DFT results

With DFT (r2SCAN), we obtain for Y₄Cu₄O₉ (R3m) a crystallographic density D_x of 5.09 g/cm³, a ΔE vs. competing phases of 54 meV/atom and a cohesive energy E_c of 5.88 eV/atom.
Calculations on AgMg₂InTe₄ (I4̄) with DFT (r2SCAN) yield an electronic contribution to the dielectric constant from r2SCAN of 6.54.
Calculations on Cd(CN)2 (C2/m) with DFT (r2SCAN) yield a magnetic moment of 0.00 μ_B/atom.
With r²SCAN+U+rVV10, we obtain for CaV₂O₅ (Cmcm) a max. atomic moment of 0.71 μ_B, a saturation magnetization of 0.00 T and an energy by which FM order is favored over the best competing order of -7 meV per magnetic atom.
With DFT (r2SCAN), we obtain for VFeSb (Cmcm) a magnetic moment of 0.00 μ_B/atom.
When MnSe (Fm-3m) is measured, the density is 5.55 g/cm³ (288 K) and the cohesive energy is 680 kJ/mol (heats of formation). Calculations on rock-salt MnSe with DFT (PBE) yield a crystallographic density D_x of 5.66 g/cm³, a ΔE vs. competing phases of 71 meV/atom and a cohesive energy E_c of 3.63 eV/atom.
Calculations on KLaFe₂O₅ (P4/mmm) with r²SCAN+U yield a magnetic moment of 0.00 μ_B/atom.
Measurements on MnO2 (P42/mnm) find a volume of 9.25 Å³/atom (diffraction). Calculations on MnO₂ (Fd3̄m) with r²SCAN+U yield an average volume per atom of 10.9 Å³ per atom.
Calculations on MgSc₃B₂O₄ (R3m) with DFT (PBE) yield a magnetic moment of 0.00 μ_B/atom.
With PBEsol+DMFT at 600 K with a fixed double counting, paramagnetic, we obtain for Lu₃Fe₂Si₃ (Cmcm) (double counting: fixed, kelvin: 600) a band gap of the paramagnetic state from DMFT of 0.0 eV, a DMFT mass renormalization of 1.4, a Sommerfeld parameter γ per f.u. in dynamical mean-field theory (DMFT) of 12.4 mJ/(mol K²), a largest screened local moment along one axis from paramagnetic DMFT of 0.5 μ_B and a largest unscreened (instantaneous) local moment along one axis within DMFT of 1.86 μ_B.
With DFT (r2SCAN), we obtain for Na₂CdGeO₄ (I4̄) a magnetic moment of 0.00 μ_B/atom.
With optB86b-vdW, we obtain for BaBi₂Sb (P3₁21) a magnetic moment of 0.00 μ_B/atom.
Calculations on LiMnO2 (Cmc21) with r²SCAN+U+rVV10 yield an energy by which FM order is favored over the best competing order of -48 meV per magnetic atom.
With DFT (PBE), we obtain for Li5OI3 (P4/mmm) a magnetic moment of 0.00 μ_B/atom.
Calculations on Mn5Se4Br2 (C2) with r²SCAN+rVV10 yield a crystallographic density D_x of 4.49 g/cm³, a ΔE vs. competing phases of 108 meV/atom and a cohesive energy E_c of 3.73 eV/atom.
With hybrid DFT (HSE06), we obtain for Li₃TeF (Pm3̄m) a calculated minimum direct band gap of 3.60 eV.